Simulation summary

r2SCAN+rVV10 gives MgIn4N5 in I-4 a bulk modulus of 133 GPa. r2SCAN gives GaSi2PO2N4 in I-42d a magnetic moment of 0.00 μB/atom. DD-r2SCANH with spin-orbit coupling predicts that gallogermanate bromide sodalite (Na4Ga3Ge3O12Br) has an excess of the least direct gap over the band gap by DD-r2SCANH of 0.00 eV. a fit to the RPA's screening (on r2SCAN's bands) predicts that alpha-B6O has an inverse range of the screening of 1.50 Å⁻¹. r2SCAN gives TiN in P63/mmc a volume of 9.6 Å³/atom. When TiN (Fm-3m) is measured, the volume is 9.51 Å³/atom (diffraction). r2SCAN, for the best-conducting or the mean polarisation gives Ca2YS3 in P-3m1 a photon energy at which transitions between bands give an ε2 of 1 for the best-conducting or the mean polarisation of 0.96 eV and an energy of the lowest plasmon for the best-conducting or the mean polarisation of 1.91 eV. r2SCAN+D4 gives PtSe2 in R-3m a density of 8.56 g/cm³ and an energy above competing phases of 7 meV/atom. When PtSe2 (P-3m1) is measured, the density is 9.53 g/cm³. isotropic Eliashberg theory in r2SCAN gives ScZr2Nb5Cu4 in P4/mmm (spin-orbit: if heavy) a superconducting temperature by isotropic Eliashberg theory of 8.7 K. r2SCAN predicts that Ac2Rh3PdGe4 in P-4m2 has a formation energy of -0.86 eV/atom. r2SCAN predicts that Lu3GaSe2 in I4/mmm has a magnetic moment of 0.00 μB/atom. r2SCAN gives Re4CN in P-6m2 a formation energy of -0.07 eV/atom. r2SCAN predicts that BeGaHfN3 in Cc has a volume of 11.1 Å³/atom. r2SCAN gives K4In4Ge19 in P-43n (temperature: 300) a lattice thermal conductivity in its best direction at 300 K by the Boltzmann equation in r2SCAN of 2.77 W/(m K), a mean lattice thermal conductivity with one isotope of each element at 300 K by the Boltzmann equation in r2SCAN of 2.81 W/(m K), a share of the heat-carrying phonons' scattering that is by four-phonon collisions in r2SCAN at 300 K of 12 %, a free path beyond which half of the heat is carried at 300 K by the Boltzmann equation in r2SCAN of 84.1 nm, a lattice thermal conductivity along a at 300 K by the Boltzmann equation in r2SCAN of 2.77 W/(m K) and a lattice thermal conductivity along b at 300 K by the Boltzmann equation in r2SCAN of 2.77 W/(m K). r2SCAN+rVV10 gives Y2SnTe4 in R-3m a density of 5.62 g/cm³, an energy above competing phases of 76 meV/atom and a cohesive energy of 4.38 eV/atom. r2SCAN predicts that TaVW5Re in R3m has a density of 17.77 g/cm³, a cohesive energy of 7.62 eV/atom and a states at Fermi level of 0.316 per eV per atom. r2SCAN predicts that CmScRh2 in P4/mmm has a largest atomic moment of 6.78 μB, a magnetisation of 0.00 T, a size of the spin polarisation at Fermi level of 0.00 % and a lead of parallel spins over the best other order of -12 meV per magnetic atom.